First-principles data

At the DD-RSH-CAM level, BaSnO3 (space group R-3) (at a pressure of 20 GPa) shows a calculated Eg of 6.13 eV. Measurements on BaSnO3 (cubic) find a band gap of 2.95 eV (single crystal, indirect, undoped, optical absorption).

At the PBEsol+DMFT level, CsMnCl3 (space group Pm-3m) shows a calculated Eg of 4.42 eV.

According to DFT-HSE06, LiGe2P3 (space group Cm) (remark: doubtful) has a calculated Eg of 0.23 eV.

At the WC level, Ta6CrMo5 (space group Immm) shows a calculated Eg of 0.00 eV.

At the PBEsol0 level, NaSeO2F (space group P21/m) shows a calculated Eg of 5.77 eV.

At the DFT-HSE06 level, Cs2TiBr4I2 (space group C2/m) (on the lattice of Rb2TiBr4I2) shows a calculated Eg of 2.28 eV. Experimentally, unstrained Cs2TiBr4I2 (phase not stated) has a band gap of 1.38 eV.

According to MS1, ordered Sb2S0.5Se2.5 (space group C2/m) (ε_biax = -1.2% in the (001) plane) has a calculated Eg of 0.00 eV.

According to DFT-PBEsol, InGa2Al3As6 (space group P3m1) (-0.8% uniaxial strain along [11-20]) has a calculated Eg of 0.53 eV.

At the HSE06@PBE level, ordered In0.5Al0.5Sb0.5As0.5 (space group Pmm2) shows a calculated Eg of 0.71 eV.

According to GFN1-xTB (tight binding), WS2 (space group P-6m2) (at a pressure of 1 GPa) (remark: doubtful: it relaxed to a cell whose proportions differ from the given one's by over 8%) has a calculated Eg of 1.83 eV. Measurements on WS2 (P-6m2) find an optical gap of 2.02 eV (film, 1 layer, photoluminescence band centre).

At the HSE06+D3(BJ) level, CTe2 (space group Pbcn) shows a calculated Eg of 1.34 eV.

At the DFT-r2SCAN level, LaHfNO2 (space group Pmma) (at a pressure of 2.5 GPa) shows a calculated Eg of 1.71 eV. In the lab, LaHfNO2 (Pnma) at ambient pressure shows a band gap of 3.35 eV.